Computed values

When Ga2AlPAs2 (P3m1) (+1.2% uniaxial strain along [0001]) is calculated with GGA-PBE (remark: without LO-TO splitting), the top optical phonon is 405 cm-1.

We ran GFN1-xTB (tight binding) on trigonal Ge3Sn (P3m1, no. 156) (remark: without LO-TO splitting) and found that its top optical phonon is 240 cm-1.

We ran MACE-MPA-0 (machine-learned potential) on monoclinic Pt4TiSi3 (Pm, no. 6) (remark: without LO-TO splitting) and found that its top optical phonon is 366 cm-1.

When trigonal Ag3In (P-3m1, no. 164) (biaxially strained by +1.2% in the (0001) plane) is calculated with GGA-PBEsol (remark: without LO-TO splitting), the top optical phonon is 168 cm-1.

We ran GGA-PBEsol on cubic MgCdSc4O8 (F-43m, no. 216) (remark: without LO-TO splitting) and found that its top optical phonon is 644 cm-1.

When orthorhombic ReMn5Pt2 (Amm2, no. 38) is calculated with MACE-MPA-0 (machine-learned potential) (remark: without LO-TO splitting), the top optical phonon is 212 cm-1.

When rhombohedral AgCu3O2 (R-3m, no. 166) (P = 4 GPa) is calculated with GGA-PBEsol (remark: without LO-TO splitting), the top optical phonon is 640 cm-1.

When TiN (titanium mononitride) (-1% uniaxial deformation along [001]) is calculated with r2SCAN+D3(BJ)-ATM (remark: without LO-TO splitting), the top optical phonon is 560 cm-1.

We ran PET-MAD-S 1.6 (machine-learned potential) on monoclinic SiZr5N6 (C2/m, no. 12) (remark: without LO-TO splitting) and found that its top optical phonon is 595 cm-1.

We ran PET-OMAD-S (machine-learned potential) on monoclinic IrPt2PdSi4 (Pm, no. 6) (remark: without LO-TO splitting) and found that its top optical phonon is 415 cm-1.

We ran GGA-PBEsol on δ-TiH2 (Fm-3m) (-2.4% uniaxial strain along [111]) (remark: without LO-TO splitting) and found that its top optical phonon is 1364 cm-1.

We ran SevenNet-l3i5 (machine-learned potential) on orthorhombic Ta3Mo2 (Fmmm, no. 69) (remark: without LO-TO splitting) and found that its top optical phonon is 224 cm-1.

We ran GGA-PBE on oldhamite (calcium sulphide) (+1.5% biaxial (001) strain at constant perpendicular cell length) (remark: without LO-TO splitting) and found that its top optical phonon is 218 cm-1. Measurements on unstrained CaS (Fm-3m) find a highest zone-centre phonon of 232 cm⁻¹ (infrared spectroscopy).

We ran PET-OMAD-S (machine-learned potential) on Au2HgSiTe4 (I-42m) (remark: without LO-TO splitting) and found that its top optical phonon is 322 cm-1.

We ran PET-OMat-S+D3(BJ) (machine-learned potential) on rhombohedral Al2NP (R3m, no. 160) (biaxially strained by -2% in the (0001) plane) (remark: without LO-TO splitting) and found that its top optical phonon is 663 cm-1.

When monoclinic In7GaP6As2 (Pm, no. 6) is calculated with MACE-MPA-0+D3(BJ) (machine-learned potential) (remark: without LO-TO splitting), the top optical phonon is 343 cm-1.

We ran MACE-MPA-0 (machine-learned potential) on trigonal NbMoN2 (P-3m1, no. 164) (remark: without LO-TO splitting) and found that its top optical phonon is 575 cm-1.

We ran EAM (force field) on rhombohedral PdFe (R-3m, no. 166) (remark: without LO-TO splitting) and found that its top optical phonon is 245 cm-1.

We ran MACE-MPA-0 (machine-learned potential) on orthorhombic Ta2AsP (Imm2, no. 44) (+4.5% uniaxial deformation along [010]) (remark: without LO-TO splitting) and found that its top optical phonon is 335 cm-1.

We ran GGA-PBEsol on KMg2Ga (F-43m) (remark: without LO-TO splitting) and found that its top optical phonon is 192 cm-1.

When wurtzite aluminum arsenide (P63mc, no. 186) (-0.75% uniaxial deformation along [1-100]) is calculated with GGA-PBE (remark: without LO-TO splitting), the top optical phonon is 351 cm-1. Experimentally, unstrained AlAs (zinc blende, F-43m) has a highest zone-centre phonon of 363 cm⁻¹ (Raman).

We ran DFT-LDA on GeSSe (P3m1) (remark: without LO-TO splitting) and found that its top optical phonon is 354 cm-1.

When AlN (aluminum nitride) (biaxially strained by +1.6% in the (10-10) plane) is calculated with DFT-LDA (remark: without LO-TO splitting), the top optical phonon is 716 cm-1. In experiments on AlN (F-43m), the highest zone-centre phonon is 646 cm⁻¹ (film, infrared spectroscopic ellipsometry).

We ran MACE-MPA-0 (machine-learned potential) on monoclinic Fe3Pt5 (Pm, no. 6) (remark: without LO-TO splitting) and found that its top optical phonon is 258 cm-1.